DFT results

monoclinic Ta2NiO4Se2 [Pm, monoclinic] by r²SCAN+rVV10 (remark: the magnetic order is undecided) => site magnetic moment (max.) 1.29 μB, magnetisation μ0M 0.04 T, abs((N_↑ − N_↓)/(N_↑ + N_↓)) at EF 7 %
rhombohedral CuO [R-3c, rhombohedral] by r²SCAN+U => site magnetic moment (max.) 0.62 μB, magnetisation μ0M 0.00 T, energy by which FM order is favored over the best competing order -58 meV per magnetic atom; vs expt.: CuO (C2/c): ordered moment 0.65 μB (for Cu)
orthorhombic Sn2TcO6 [Pbcn, orthorhombic] by r2SCAN => site magnetic moment (max.) 1.70 μB, magnetisation μ0M 0.00 T, energy by which FM order is favored over the best competing order -16 meV per magnetic atom
trigonal Fe2Co [P-3m1, trigonal] by r2SCAN => site magnetic moment (max.) 2.84 μB, magnetisation μ0M 2.48 T, abs((N_↑ − N_↓)/(N_↑ + N_↓)) at EF 26 %, energy by which FM order is favored over the best competing order 270 meV per magnetic atom; vs expt.: Fe2Co (phase not stated): saturation magnetisation 2.43 T (298 K, saturation induction, approximate composition)
monoclinic LiNiO2 [P21/c, monoclinic] by r²SCAN+U => site magnetic moment (max.) 0.99 μB, magnetisation μ0M 0.00 T, energy by which FM order is favored over the best competing order -3 meV per magnetic atom
monoclinic Mn4Al3Si5 [C2, monoclinic] by r2SCAN => site magnetic moment (max.) 1.55 μB, magnetisation μ0M 0.00 T
FeNi2Ge3 [Pnma] by r2SCAN => site magnetic moment (max.) 1.93 μB, magnetisation μ0M 0.00 T, abs((N_↑ − N_↓)/(N_↑ + N_↓)) at EF 0.00 %, energy by which FM order is favored over the best competing order -32 meV per magnetic atom
tetragonal BaMn2As2 [I4/mmm, tetragonal] by r²SCAN+rVV10 => site magnetic moment (max.) 3.90 μB, magnetisation μ0M 0.00 T, energy by which FM order is favored over the best competing order -450.6 meV per magnetic atom; vs expt.: ordered moment 3.9 μB (ThCr2Si2 type, for Mn)
orthorhombic Ba5CuC2O2 [Cmcm, orthorhombic] by r2SCAN (remark: the magnetic order is undecided) => site magnetic moment (max.) 0.06 μB, magnetisation μ0M 0.04 T, abs((N_↑ − N_↓)/(N_↑ + N_↓)) at EF 2 %
BaScF [I4/mmm] by r2SCAN => site magnetic moment (max.) 0.70 μB, magnetisation μ0M 0.00 T, abs((N_↑ − N_↓)/(N_↑ + N_↓)) at EF 2 %, energy by which FM order is favored over the best competing order -20 meV per magnetic atom
Sr4MnO6 [R-3c] by r²SCAN+U => site magnetic moment (max.) 2.70 μB, magnetisation μ0M 0.00 T, energy by which FM order is favored over the best competing order -0.8 meV per magnetic atom
monoclinic CaAgCoF6 [C2, monoclinic] by r²SCAN+U (remark: the magnetic order is undecided) => site magnetic moment (max.) 3.15 μB, magnetisation μ0M 0.12 T
rhombohedral Fe3(PO4)(OH)6·3H2O [R3m, rhombohedral] by r²SCAN+U+rVV10 (remark: the magnetic order is undecided) => site magnetic moment (max.) 4.03 μB, magnetisation μ0M 0.23 T, energy by which FM order is favored over the best competing order -88 meV per magnetic atom
triclinic Y2FeS5 [P1, triclinic] by r²SCAN+rVV10 => site magnetic moment (max.) 3.41 μB, magnetisation μ0M 0.00 T, abs((N_↑ − N_↓)/(N_↑ + N_↓)) at EF 17 %, energy by which FM order is favored over the best competing order -165 meV per magnetic atom
orthorhombic LaMnRhO4 [Pnma, orthorhombic] by r²SCAN+U => site magnetic moment (max.) 4.17 μB, magnetisation μ0M 0.00 T, energy by which FM order is favored over the best competing order -7 meV per magnetic atom
rhombohedral NiCr2ZrO6 [R-3, rhombohedral] by r²SCAN+U => site magnetic moment (max.) 2.42 μB, magnetisation μ0M 0.00 T, energy by which FM order is favored over the best competing order -45 meV per magnetic atom